Simulation summary

perovskite FeTiO3 [Pnma] / r2SCAN+U / bulk modulus: 216 GPa; vs experiment: FeTiO3 (ilmenite, R-3): bulk modulus = 170 GPa (298 K)
HfTa7Ge8As7Se [Pm, #6] / r2SCAN / bulk modulus: 151 GPa
germanium disulphide (GeS2) [I-42d, #122] / r2SCAN / bulk modulus: 24 GPa; vs experiment: GeS2 (amorphous): bulk modulus = 13.5 GPa
Be4TeSe3 [I-42m, #121] / r2SCAN+rVV10 / bulk modulus: 75 GPa
NaCa2Zn4N4F [P2_1/m, #11] / r2SCAN / bulk modulus: 103 GPa
Ir2GaGe [Pmn2_1, #31] / PBEsol / bulk modulus: 176 GPa
Ta3V2SiC [Fd-3m] / PBEsol / bulk modulus: 244 GPa
orthorhombic dicobalt phosphide / r2SCAN / bulk modulus: 205 GPa
MgHg3As16 [P-1, #2] / r2SCAN / bulk modulus: 39 GPa
diiron trioxide (Fe2O3) [Cmc2_1, #36] / r2SCAN+U / bulk modulus: 58 GPa; vs experiment: Fe2O3 (R-3c): bulk modulus = 231 GPa (powder, X-ray diffraction under hydrostatic compression below 30 kbar)
HfSi2 [P6222] / r2SCAN / bulk modulus: 144 GPa
TiNb2 [P-3m1, #164] / r2SCAN+D4 / bulk modulus: 155 GPa
CsRbHf6O13 [Cm, #8] / r2SCAN / bulk modulus: 119 GPa
Sc10TaNb9O40 [C2, #5] / r2SCAN / bulk modulus: 202 GPa
CuTiO3 [Cc] / r2SCAN+U / bulk modulus: 162 GPa
ScAl2N3 [Cmc21] / r2SCAN / bulk modulus: 185 GPa